Computed values

Formula  Space group  Case  Method  net magnetization [μB/atom]  measured
MnFeAs  P4/nmm  -  PBE  0.00  -
AuNi2Sn  Fm-3m  fixed PdNi2Sn cell  PBEsol  0.00  -
FeAl2B6  R-3m  -  LDA  0.22  -
Ta3Mn3Sb2  Pmm2  (010) biaxial strain, ε = -1.2%  PBE  0.68  -
MnFeCO4  Pnma  -  r²SCAN  0.00  -
Mn2GaAl2Ge  P4mm  +0.8% biaxial strain in the (001) plane  LDA  0.67  -
NiFe  Pmmn  -  PBEsol  1.57  NiFe (alloy, Fm-3m): saturation moment per atom = 1.64 μB (magnetic induction)
Cr2O3S3  Cmm2  -  PBE+D3(BJ)  0.50  -
Cr2PCl  R3m  -  rev-vdW-DF2  2.00  -
SrFeCO2  P4/mmm  -  r²SCAN  0.36  -
cubic perovskite BaRuO3  Pm-3m  -  r²SCAN  0.46  saturation moment per atom = 0.16 μB (3C cubic perovskite)
La2FeAlO6  P4/mmm  at a pressure of 5 GPa  vdW-DF-cx  0.25  -
VMnO3  R32  -  RPBE  1.20  -
KNiW2O8  P-3m1  -  PBE+U  0.00  -
NiPd  R-3m  -  AM05  0.52  -
Pd3V2Sb4  P63/mmc  -  PBE  0.07  -
Sr2MgReO6  Fm-3m  -  LDA  0.00  -
FeBC  P63mc  -  r²SCAN+rVV10  0.98  -
CaMnBO4  Ccc2  -  PBE+U  0.57  -
BaCaRu2O6  Imm2  -  PBE  0.39  -
Cu2Sb-type Mn2Sb  -  -  PBE  0.00  saturation moment per atom = 0.624 μB (Cu2Sb (C38) type, extrapolated to 0 K, magnetization)
MnFe2CoNi8  Pmm2  -1.2% uniaxial strain parallel to [010]  PBE  1.30  -
CrVS2Se2  P3m1  -  LDA  0.07  -
MnFeCo6  Fm-3m  -  PW91  1.62  -